Sr2HfSnO6 (space group C2/m) / DFT-r2SCAN (remark: without LO-TO splitting) / top zone-centre optical mode 800 cm-1
Zn4Cd2Te5Se (space group Cm, No. 8) / HISS / theoretical bandgap 2.0 eV
Au2AgIn2Sn (space group P-4m2, No. 115), (001) in-plane biaxial strain of -0.75% / DFT-PBEsol / D(E) averaged from about 0.2 eV below to about 0.2 eV above EF 0.338 states/eV per atom / mean in-plane normal stress in the tension-positive convention -0.331 GPa
CuHgGaTe3 (space group Cm, No. 8) / DFT (LDA) (remark: doubtful: it includes the strain energy of another functional's geometry) / formation energy per atom -0.2 eV per atom
AgAlO2 (space group Pna21, No. 33), uniaxial strain ε = +1.5% along [001] / DFT-r2SCAN (remark: without LO-TO splitting) / top zone-centre optical mode 864 cm-1 [lab value: unstrained AgAlO2 (3-layer polytype, R-3m): highest zone-centre phonon 711 cm⁻¹ (powder, Raman)]
Cd2Be5Te7 (space group R3m, No. 160) / DFT-HSE06 / theoretical Eg (direct) 2.513 eV
zinc-blende CdTe (space group F-43m), +1% biaxial strain in the (110) plane / bond-order (force field) / E_strained − E_unstrained 1.372 meV per atom / mean in-plane normal stress in the tension-positive convention 0.642 GPa
Pb2GeSiO8 (space group C2/m, No. 12), lattice fixed to that of Sn2GeSiO8 / DFT-r2SCAN (remark: doubtful: a control may not isolate what it is meant to, or may not be quite as described; without LO-TO splitting) / top zone-centre optical mode 852 cm-1